Simulation summary

Formula	Symmetry	Functional	Result	expt.
ordered Hf0.5Ti1.5SnC3	P3m1	GGA-PBEsol	shear modulus (Hill average) 53.59 GPa; Young's modulus (Hill average) 144.2 GPa; elastic constant C11 250.1 GPa; elastic constant C12 129.5 GPa; elastic constant C13 102.2 GPa	-
ordered Sc0.75In0.25N	Pmmm	GGA-PBEsol	shear modulus (Hill average) 137.4 GPa; Young's modulus (Hill average) 336.7 GPa; Poisson's ratio (Hill average) 0.225; longitudinal speed of sound in a polycrystal 8.379 km/s; transverse speed of sound in a polycrystal 4.989 km/s	-
TiSi3C4	P3m1	PET-OMat-S (machine-learned potential)	shear modulus (Hill average) 104.6 GPa; Young's modulus (Hill average) 264.7 GPa; elastic constant C11 392.9 GPa; elastic constant C12 101.3 GPa; elastic constant C13 69.84 GPa; elastic constant C33 426.6 GPa	-
ZnCdOS	Cc	MACE-MPA-0+D3(BJ) (machine-learned potential)	shear modulus (Hill average) 22.81 GPa; Young's modulus (Hill average) 62.99 GPa; highest zone-centre vibration of the computed cell 455.4 cm⁻¹; energy of mixing from Cd2OS and Zn2OS in the I-42d structure -9.419 meV/atom; Poisson's ratio (Hill average) 0.381; longitudinal speed of sound in a polycrystal 4.709 km/s	-
CsBaCO3F	P-6m2	SevenNet-0 (machine-learned potential)	shear modulus (Hill average) 15.44 GPa; Young's modulus (Hill average) 40.23 GPa; elastic constant C11 60.46 GPa; elastic constant C12 28.22 GPa; elastic constant C13 16.29 GPa; elastic constant C33 63.43 GPa	-
YSc3InN5	Imm2	PET-OMAD-S (machine-learned potential)	shear modulus (Hill average) 123.7 GPa; Young's modulus (Hill average) 303.4 GPa; Poisson's ratio (Hill average) 0.226; longitudinal speed of sound in a polycrystal 7.886 km/s; transverse speed of sound in a polycrystal 4.691 km/s; elastic Debye temperature 674.1 K	-
Cd4Zn2Se2Te3S	P1	Stillinger-Weber (force field)	shear modulus (Hill average) 27.32 GPa; Young's modulus (Hill average) 70.40 GPa; highest zone-centre vibration of the computed cell 396.6 cm⁻¹; energy of mixing from Cd2ZnSeTe2 and Cd2ZnSeS2 in the Cmc21 structure 11.49 meV/atom; Poisson's ratio (Hill average) 0.288; longitudinal speed of sound in a polycrystal 4.037 km/s	-
AlPOS3	P1	GGA-PBEsol	shear modulus (Hill average) 18.65 GPa; Young's modulus (Hill average) 44.99 GPa; Poisson's ratio (Hill average) 0.206; longitudinal speed of sound in a polycrystal 4.684 km/s; transverse speed of sound in a polycrystal 2.849 km/s	-
In2Ga3AlP6	Pmm2	PET-MAD-S 1.6 (machine-learned potential)	shear modulus (Hill average) 42.03 GPa; Young's modulus (Hill average) 106.0 GPa; Poisson's ratio (Hill average) 0.261; Vickers hardness (empirical estimate) 6.347 GPa; longitudinal speed of sound in a polycrystal 5.630 km/s; transverse speed of sound in a polycrystal 3.203 km/s	-
Ge	Cmcm	r²SCAN	shear modulus (Hill average) 41.85 GPa; Young's modulus (Hill average) 101.9 GPa; Poisson's ratio (Hill average) 0.217; Vickers hardness (empirical estimate) 6.320 GPa; longitudinal speed of sound in a polycrystal 4.864 km/s	Ge (Fd-3m): shear modulus = 55.3 GPa, Young's modulus = 138 GPa, Poisson's ratio = 0.207 (isotropic average of measured elastic constants), microindentation hardness = 7.644 GPa, longitudinal speed of sound = 5400 m/s, or 5.4 km/s (low frequency)
InGeTe3	R-3	rVV10	shear modulus (Hill average) 12.71 GPa; Young's modulus (Hill average) 33.01 GPa; elastic constant C11 63.55 GPa; elastic constant C12 24.42 GPa; elastic constant C13 13.83 GPa; elastic constant C33 32.42 GPa	-
Ti2N2O	Cmc2_1	GGA-PBEsol	shear modulus (Hill average) 28.02 GPa; Young's modulus (Hill average) 77.10 GPa; highest zone-centre vibration of the computed cell 869.7 cm⁻¹; Poisson's ratio (Hill average) 0.376; longitudinal speed of sound in a polycrystal 7.015 km/s; transverse speed of sound in a polycrystal 3.131 km/s	-
Zn3CdC4N8	R-3m	PET-OMAD-S (machine-learned potential)	shear modulus (Hill average) 27.76 GPa; Young's modulus (Hill average) 76.79 GPa; elastic constant C11 136.7 GPa; elastic constant C12 65.50 GPa; elastic constant C13 80.97 GPa; elastic constant C33 344.5 GPa	-
ScSbSe3	P2_1/m	r²SCAN	shear modulus (Hill average) 14.19 GPa; Young's modulus (Hill average) 35.26 GPa; highest zone-centre vibration of the computed cell 283.9 cm⁻¹; Poisson's ratio (Hill average) 0.242; longitudinal speed of sound in a polycrystal 2.985 km/s; transverse speed of sound in a polycrystal 1.740 km/s	-
Ga5N2P3	R3m	GGA-PBEsol	shear modulus (Hill average) 55.56 GPa; Young's modulus (Hill average) 141.4 GPa; elastic constant C11 175.1 GPa; elastic constant C12 66.28 GPa; elastic constant C13 56.53 GPa; elastic constant C33 229.0 GPa	-
Li3YP2	P-3m1	PET-OMAD-S (machine-learned potential)	shear modulus (Hill average) 51.64 GPa; Young's modulus (Hill average) 121.9 GPa; elastic constant C11 142.0 GPa; elastic constant C12 28.20 GPa; elastic constant C13 24.69 GPa; elastic constant C33 132.7 GPa	-